DFT results

Task: estimate the BEEF-vdW result for hexagonal In$_3$RhSc$_3$Si$_2$ in P$\bar{6}$2m, No. 189.
Answer: average volume per atom 19.8 A^3/atom

Q: What does PBEsol give for tetragonal Ti$_2$Ge in P4/nmm, No. 129?
A: The average volume per atom is 15.8 A^3/atom.

Task: estimate the HSEsol result for monoclinic CoBa$_2$Ge in Cm, No. 8 (remark: doubtful).
Answer: average volume per atom 38.2 A^3/atom

Q: What does r2SCAN give for orthorhombic V$_3$CN$_2$ in Immm, No. 71?
A: The average volume per atom is 8.7 A^3/atom.

Q: What does r2SCAN give for rhombohedral AgCsBr$_2$ in R$\bar{3}$m, No. 166?
A: The average volume per atom is 33.7 A^3/atom.
In experiments on AgCsBr2 (Cmcm), the volume is 33.86 Å³/atom (diffraction).

Q: What does HSE06 give for tetragonal TlAgSiSe$_4$ in I$\bar{4}$, No. 82?
A: The average volume per atom is 26.7 A^3/atom.

Task: estimate the r2SCAN result for trigonal NbSi$_4$C$_5$ in P3m1, No. 156.
Answer: average volume per atom 11.1 A^3/atom

Task: estimate the PBEsol result for Ti2MoCu in Fm-3m.
Answer: average volume per atom 14.5 A^3/atom

Task: estimate the PET-OMAD-S (machine-learned potential) result for hexagonal AuNaI$_2$ in P6$_3$/mmc, No. 194.
Answer: average volume per atom 41.9 A^3/atom

Q: What does PET-MAD-S 1.6 (machine-learned potential) give for trigonal Be$_2$LiKSb$_2$ in P$\bar{3}$m1, No. 164?
A: The average volume per atom is 21.8 A^3/atom.

Task: estimate the MACE-MPA-0 (machine-learned potential) result for Zn4SSeTe2 in R3m.
Answer: average volume per atom 25.9 A^3/atom

Task: estimate the PET-OMAD-S (machine-learned potential) result for monoclinic GaTlK$_2$Se$_6$ in Cm, No. 8.
Answer: average volume per atom 27.4 A^3/atom

Q: What does optB88-vdW give for tetragonal AlAg$_2$BS$_4$ in I$\bar{4}$, No. 82 (-0.75% biaxial strain in the (001) plane)?
A: The average volume per atom is 19.2 A^3/atom.

Task: estimate the r2SCAN result for triclinic Zn$_2$Au$_8$ScHf in P$\bar{1}$, No. 2 (at 1.5 GPa).
Answer: average volume per atom 17.3 A^3/atom

Task: estimate the r²SCAN+D3(BJ) result for alpha-AuO$_2$F$_6$.
Answer: average volume per atom 13.1 A^3/atom
Experimentally, it has a volume of 13.06 Å³/atom (diffraction).

Q: What does r²SCAN+SOC give for orthorhombic RuNb$_3$ in Immm, No. 71?
A: The average volume per atom is 16.8 A^3/atom.

Task: estimate the SevenNet-0 (machine-learned potential) result for tetragonal Zn$_2$Sr$_3$K in P4mm, No. 99.
Answer: average volume per atom 40.9 A^3/atom

Q: What does WC give for orthorhombic AlGa$_2$In$_3$P$_6$ in C222, No. 21?
A: The average volume per atom is 23.1 A^3/atom.

Task: estimate the SevenNet-0+D3(BJ) (machine-learned potential) result for orthorhombic PNO$_2$F$_6$ in Cmmm, No. 65 (at 2 GPa).
Answer: average volume per atom 11.4 A^3/atom

Q: What does PBE0 give for rhombohedral ZrSiC$_2$ in R3m, No. 160?
A: The average volume per atom is 13.2 A^3/atom.

Q: What does SG4 give for orthorhombic InSe in Pnnm, No. 58 (remark: doubtful: it relaxed to a cell whose proportions differ from the given one's by over 8%)?
A: The average volume per atom is 24.9 A^3/atom.

Q: What does HSE06+D3(BJ) give for rhombohedral Zn$_2$SiGeSe$_6$ in R3, No. 146 (-0.75% uniaxial strain along [0001])?
A: The average volume per atom is 20.5 A^3/atom.

Q: What does HSE06 give for orthorhombic Mg$_3$Sr$_2$O$_5$ in Immm, No. 71?
A: The average volume per atom is 12.9 A^3/atom.

Task: estimate the EAM (force field) result for tetragonal AlAuTa$_2$ in I4/mmm, No. 139 (remark: doubtful: it relaxed to a cell whose proportions differ from the given one's by over 8%).
Answer: average volume per atom 17.7 A^3/atom

Task: estimate the GFN1-xTB (tight binding) result for Be3ZnSeTe3 in Pm (+1% biaxial strain in the (100) plane).
Answer: average volume per atom 22.5 A^3/atom

Q: What does r2SCAN give for orthorhombic Zn$_5$S$_2$Te$_3$ in Imm2, No. 44?
A: The average volume per atom is 24.7 A^3/atom.

Task: estimate the SevenNet-l3i5 (machine-learned potential) result for tetragonal Sn$_2$Ni$_5$MnN$_2$ in I4/mmm, No. 139.
Answer: average volume per atom 12.0 A^3/atom

Task: estimate the HSE06 result for tetragonal MgK$_2$H$_4$ in I4/mmm, No. 139.
Answer: average volume per atom 15.6 A^3/atom
In the lab, it shows a volume of 15.82 Å³/atom (diffraction).

Q: What does PBEsol give for tetragonal Zn$_4$Zr$_4$CdMg$_3$ in I4mm, No. 107?
A: The average volume per atom is 18.9 A^3/atom.

Q: What does PBEsol give for tetragonal Zn$_2$Hg$_5$Te$_7$ in I$\bar{4}$m2, No. 119?
A: The average volume per atom is 32.5 A^3/atom.

Task: estimate the rev-vdW-DF2 result for tetragonal ZrScP$_2$ in P4/mmm, No. 123.
Answer: average volume per atom 18.3 A^3/atom

Q: What does HSE06+D3(BJ) give for orthorhombic Lu$_2$S$_3$ in Pnma, No. 62?
A: The average volume per atom is 19.5 A^3/atom.